Fe3O4 (F-43m): theory against experiment

Lattice constant a
- calculated, GGA-PBEsol: 8.321 Å
- calculated, GGA-PBE: 8.464 Å
- experiment: 8.394 Å (diffraction)

Volume
- calculated, r2SCAN meta-GGA: 10.59 Å³/atom
- calculated, PET-OMat-S (machine-learned potential): 11.23 Å³/atom
- calculated, GGA-PBEsol: 10.29 Å³/atom
- calculated, GGA-PBE: 10.83 Å³/atom
- experiment: 10.56 Å³/atom (diffraction)